PBE predicts that a freestanding sheet of InTe (-1% biaxial strain in its plane) has a lowest optical phonon at the zone centre (negative if imaginary) of 31.24 cm⁻¹.
PBEsol gives Co$_{2}$PdNi$_{3}$ (space group P3m1, no. 156) (-4.5% biaxial strain in the (0001) plane) (remark: doubtful) an energy relative to the unstrained cell of 79.27 meV/atom.
optB88-vdW gives HfZr$_{3}$O$_{8}$ (space group Pmmm, no. 47) (at 3 GPa) a mean electron mass of 0.82 electron masses.
PBE gives CoTi$_{2}$Al (space group R3m, no. 160) (on the lattice of CoCu2Al) a net moment of 0.0 μB per atom.
PET-OMat-S (machine-learned potential) predicts that PdCoGeSi (space group Pmn2$_{1}$, no. 31) has a bulk modulus of 152 GPa.
PBE+D3(BJ) gives V2O5 (space group P-1) (+1% biaxial strain in the (100) plane) an energy relative to the unstrained cell of 1.871 meV/atom and a mean in-plane stress, positive in tension of 2.357 GPa.
CHGNet 0.3.0 (machine-learned potential) gives YLuO$_{3}$ (space group P3m1, no. 156) (+3% biaxial strain in the (0001) plane) an energy relative to the unstrained cell of 16.87 meV/atom and a mean in-plane stress, positive in tension of 6.639 GPa.
PET-MAD-S 1.6 (machine-learned potential) predicts that CaSnH$_{4}$ (space group P$\bar{6}$m2, no. 187) (remark: doubtful: it relaxed to a cell whose proportions differ from the given one's by over 8%) has an energy of formation of 0.1 eV per atom.
PBEsol gives WPtPd (space group Imm2, no. 44) (-1.2% biaxial strain in the (001) plane) a lattice constant a of 2.723 Å, a lattice constant b of 3.874 Å, a lattice constant c of 8.276 Å, a density of 18.46 g/cm³, a mean distance to the nearest neighbour of 2.714 Å and a shortest distance from W to its first shell of neighbours of 2.722 Å.
HSE06 gives InAl$_{3}$P$_{2}$As$_{2}$ (space group Pm, no. 6) (+2.4% biaxial strain in the (001) plane, other dimensions held) a calculated band gap of 1.7 eV.
As measured, NaF (Fm-3m) has a highest zone-centre phonon of 250.5 cm⁻¹. PET-OMat-S (machine-learned potential) gives rock salt NaF (remark: without LO-TO splitting) a top optical phonon of 226 cm⁻¹.
MACE-MPA-0 (machine-learned potential) gives Hf2ZrTiS8 (space group P-42m) (remark: without LO-TO splitting) a top optical phonon of 331 cm⁻¹.